Simulation summary

Within DFT-LDA, MnAsSe [P2₁/c, monoclinic] is found to have a computed band gap of 0.00 eV.

The (110) surface plane of PbO₂ [C2/m, monoclinic] (film thickness 8.8 Å) was studied in DFT (PBEsol), where its ionization energy equals 6.86 eV.

Within SevenNet-0 (machine-learned potential), a neutral Ge-on-C antisite (GeC) in Ge₃Si₂C [P3m1, trigonal] (54-atom supercell, elemental reference states) is found to have a defect formation energy of -1.79 eV.

The (100) surface of Hg2Zn3S5 [Imm2] (7.8 Å film) was studied in r2SCAN+rVV10 (remark: doubtful: it includes the strain energy of another functional's geometry), where its surface energy equals 0.50 J/m2.

Within DFT (PBEsol), a neutral Rh-on-Ni antisite (RhNi) in Rh₃Ni [I4/mmm, tetragonal] (rhodium-rich, 32 atoms/cell) is found to have a defect formation energy of 0.03 eV.

Within r2SCAN meta-GGA, Pb2SO5 [C2/m] is found to have a lattice constant a of 13.81 Å, a lattice constant b of 5.703 Å, a lattice constant c of 7.077 Å, a density of 6.950 g/cm³, a mean distance to the nearest neighbour of 1.791 Å and a β of the conventional cell of 115.5 °. Experimentally, it has a = 13.746, b = 5.696, c = 7.066 Å (on the paper's own axes) and a density of 7.02 g/cm³ (monoclinic, calculated from X-ray cell).

Na substituting for Ti (NaTi) in delta′-Ti₂N (1/20 substitution) was studied in r2SCAN meta-GGA, where its density of states within about 0.4 eV of the Fermi level equals 0.507 states/eV per atom.

Within vdW-DF-C09, the (110) surface of LaYAuZn [P4mm] (5.1 Å film) (remark: doubtful) is found to have a density of states within about 0.2 eV of the Fermi level of 1.245 states/eV per atom.

Within r2SCAN meta-GGA, Pb substituting for Sn (site 2 of 8) in Sn8Si7C [Cm] (1 in 24) (remark: doubtful: it includes the strain energy of another functional's geometry) is found to have a substitution energy of 0.60 eV.

Within DFT-LDA, ZrTi₂Sn₂Se₁₀ [C2/m, monoclinic] (remark: doubtful: it includes the strain energy of another functional's geometry) is found to have an energy of formation of -0.82 eV/atom.

Mn substituting for Hg in Cu2HgSiS4 [Pmn21] (1 in 4) was studied in r2SCAN meta-GGA, where its computed widest gap near the Fermi level equals 0.898 eV and its computed gap between filled and empty levels equals 0.898 eV.

Within PET-OMat-S (machine-learned potential), Rh substituting for Ge (RhGe) (site 2 of 2) in hexagonal FeGe [P6/mmm, hexagonal] (1/18 substitution) is found to have a substitution energy of 0.72 eV.